| crystal | symmetry | system | functional | remark | volume per atom [A^3/atom] | experiment |
|---|---|---|---|---|---|---|
| monoclinic Al3GaP2Sb2 | No. 8 | - | GGA-PBEsol | - | 24 | - |
| monoclinic ordered Ge1.5Si1.5C | No. 6 | (001) in-plane biaxial strain of +1.5% | GFN1-xTB (tight binding) | - | 18 | - |
| cubic VSrO3 | - | - | AM05+U | - | 12 | volume = 11.32 Å³/atom (diffraction) |
| cubic Cd2AgSc | No. 225 | - | GGA-PBEsol | - | 19 | - |
| Cu2MoSe4 | I-42m | - | LDA | - | 22 | - |
| Ca6Zn2N | Fm-3m | - | BEEF-vdW | - | 28 | - |
| rhombohedral Cd6S5Te | No. 146 | P = 3 GPa | r²SCAN | - | 26 | - |
| 15R-zinc monosulfide | No. 160 | -1.5% axial strain in the [0001] direction | Stillinger-Weber (force field) | - | 20 | unstrained ZnS (15-layer polytype, R3m): volume = 19.85 Å³/atom (diffraction) |
| orthorhombic C2N2Te | No. 64 | - | LDA | - | 20 | - |
| orthorhombic Hg4CdS2Se3 | No. 44 | - | r²SCAN | - | 28 | - |
| cubic GaCr4Mo | No. 216 | - | r²SCAN+rVV10 | - | 13 | - |
| monoclinic PtTaSe4 | No. 15 | - | r²SCAN+D3(BJ) | - | 23 | - |
| monoclinic TaW2ZrSi4 | No. 12 | - | GGA-PBEsol | - | 16 | - |
| orthorhombic SnLa | No. 63 | - | SevenNet-0 (machine-learned potential) | - | 33 | - |
| trigonal W2VSe6 | No. 162 | - | r²SCAN+rVV10 | - | 21 | - |
| monoclinic NiCoFe2B4 | No. 6 | ordered, space group Pm | GGA-PBEsol | doubtful: it relaxed to a cell whose proportions differ from the given one's by over 8% | 8 | - |